Computed values

Crystal & Symmetry & System & Method & Remark & Result & experimental value \\
\hline
intermetallic La$_{10}$Ag$_8$LiZn & I4/mmm, No. 139 & - & HISS & - & calculated band gap 0.0 eV & - \\
MnGeSe$_4$ & C2/m, No. 12 & magnetic moments reversed on every other (001) plane & rVV10 & - & density of states within about 0.4 eV of the Fermi level 0.469 states/eV per atom; largest spin moment on one atom 2.745 μB; energy relative to the ferromagnetic start 38.13 meV per Mn atom & - \\
SiCl$_4$ & C2/c, No. 15 & - & HSE06+D3 & doubtful: two programs disagree under rev-vdW-DF2 & calculated band gap 7.2 eV & - \\
Sc2Al3SiGe & P-1 & +1.5% biaxial strain in the (001) plane & r2SCAN & - & density of states within about 0.4 eV of the Fermi level 0.294 states/eV per atom; energy relative to the unstrained cell 5.196 meV/atom; mean in-plane stress, positive in tension 3.024 GPa & - \\
perovskite TlMnF$_3$ & - & - & PBEsol & - & largest spin moment on one atom 4.477 μB & ordered moment 4.9 μB (for Mn, neutron powder diffraction) \\
Zr4AuAsO2 & P-6m2 & - & PBEsol & - & energy of formation -1.6 eV/atom & - \\
intermetallic IrRuZnGa & F$\bar{4}$3m, No. 216 & -1% (110) biaxial strain & r2SCAN & - & density 13.26 g/cm³; mean distance to the nearest neighbour 2.575 Å; shortest distance from Ga to its first shell of neighbours 2.574 Å; longest distance from Ga to its first shell of neighbours 2.611 Å; strain normal to the (110) plane 0.843 % & - \\
NaInBiH & P63mc & - & PET-MAD-S 1.6 (machine-learned potential) & without LO-TO splitting & top optical phonon 1505 cm-1 & - \\
intermetallic Al$_3$Ga & Pm$\bar{3}$m, No. 221 & - & HISS & - & calculated band gap 0.0 eV & - \\
calcium gadolinium selenide CaGd$_3$Se$_4$ & Cmmm, No. 65 & - & r2SCAN & not the ground state & lowest optical phonon at the zone centre (negative if imaginary) 50.08 cm⁻¹ & - \\
LaHg2Zn & Fm-3m & - & LDA & doubtful & density of states within about 0.2 eV of the Fermi level 0.341 states/eV per atom; mean Fermi velocity 10.54 10⁵ m/s & - \\
PbSnZnSe3 & I4mm & at 1 GPa & HSE06 & - & volume 26 Å³/atom & - \\
intermetallic VAu$_3$ & Pm$\bar{3}$m, No. 221 & lattice fixed to that of VRh$_3$ & HSE06 & - & elastic constant C44 181.0 GPa; largest spin moment on one atom 2.816 μB; Poisson's ratio (Hill average) 0.384 & - \\
tantalum niobium cobalt silicide TaNb$_3$Co$_2$Si$_4$ & C2, No. 5 & - & N12 & - & energy of formation -0.9 eV/atom & - \\
intermetallic FeAu$_2$In & Pmmm, No. 47 & - & PBEsol & - & density 14.16 g/cm³; mean distance to the nearest neighbour 2.842 Å; lattice constant a 3.989 Å; lattice constant b 4.048 Å; lattice constant c 4.099 Å; mean distance from the Fe site to its 12 nearest neighbours 2.861 Å & - \\
Mo3S5Se & P3m1 & - & r2SCAN+D3(BJ) & - & hole mass (harmonic mean over directions) 0.847 m_e & - \\
Zn2In3AlO8 & R-3m & - & PBEsol & - & volume 12 Å³/atom & - \\
Magnéli phase Ti$_9$O$_{17}$ & - & +2% (010) biaxial strain & GFN1-xTB (tight binding) & - & calculated band gap 0.0 eV & - \\
La$_2$CI$_2$ & P$\bar{3}$m1, No. 164 & - & BEEF-vdW & - & volume 34 Å³/atom & - \\
zirconium nickel germanide ZrNiGe$_4$ & P4/mmm, No. 123 & - & PET-OMat-S (machine-learned potential) & without LO-TO splitting & top optical phonon 233 cm-1 & - \\
nickel lead germanide Ni$_5$PbGe & P4/mmm, No. 123 & lattice fixed to that of Pt$_5$PbGe & PBEsol & - & elastic constant C33 52.97 GPa; elastic constant C44 18.01 GPa; Poisson's ratio (Hill average) 0.224; longitudinal speed of sound in a polycrystal 2.731 km/s; transverse speed of sound in a polycrystal 1.629 km/s; elastic Debye temperature 210.3 K & - \\
Sr2SnGeP4 & I-4 & - & PBEsol & doubtful: the cell is unstable against strain in DFT & elastic constant C11 115.1 GPa; elastic constant C12 49.64 GPa; elastic constant C13 30.61 GPa; elastic constant C33 40.71 GPa; elastic constant C44 11.84 GPa & - \\
Al$_3$Ga$_4$N$_4$P$_3$ & Imm2, No. 44 & +1.5% uniaxial deformation along [010] & r2SCAN+rVV10 & - & energy relative to the unstrained cell 1.988 meV/atom; uniaxial stress, positive in tension 2.949 GPa & - \\
CsTlTcFCl$_5$ & Imm2, No. 44 & - & r2SCAN & - & density of states within about 0.4 eV of the Fermi level 0.884 states/eV per atom & - \\
intermetallic TiWMoCo & Imm2, No. 44 & - & r2SCAN & - & density of states within about 0.2 eV of the Fermi level 0.716 states/eV per atom; mean Fermi velocity 4.168 10⁵ m/s; spin polarisation near the Fermi level 22.02 %; largest spin moment on one atom 1.513 μB & - \\
tin sulfide SnS$_2$ & P2$_1$/c, No. 14 & - & rev-vdW-DF2 & - & mean electron mass 0.26 m_e & - \\
C$_5$H$_4$Br$_2$OS$_2$ & C2/c, No. 15 & - & HSE06+D3(BJ) & - & calculated smallest direct gap 3.673 eV; hole mass (harmonic mean over directions) 1.137 m_e & - \\
Ga$_2$Sb$_4$P$_5$As & P3m1, No. 156 & - & PBEsol & - & density 4.445 g/cm³; mean distance to the nearest neighbour 2.497 Å; lattice constant a 3.803 Å; lattice constant c 25.54 Å; mean distance from the Sb site to its 4 nearest neighbours 2.804 Å & - \\
tin selenide SnSe & P6$_3$mc, No. 186 & - & PBEsol & - & density 4.989 g/cm³; mean distance to the nearest neighbour 2.892 Å; lattice constant a 5.018 Å; lattice constant c 6.033 Å; shortest distance from Sn to another atom 2.892 Å & SnSe (Pnma): density 6.179 g/cm³ (273 K) \\
Y4LuP5 & #87 & +3% biaxial strain in the (001) plane & LAK & - & reflectance at 589 nm 35.61 %; refractive index at 589 nm 3.455; extinction coefficient at 589 nm 1.272; refractive index at 193 nm 1.981; extinction coefficient at 193 nm 2.038 & - \\
intermetallic Sr$_6$ZnIn & Cmmm, No. 65 & - & SevenNet-l3i5 (machine-learned potential) & - & energy of formation -0.2 eV/atom & - \\
intermetallic Ru$_2$Sn$_3$Pb & Fmm2, No. 42 & - & rMS-RPBEl & - & volume 20 Å³/atom & - \\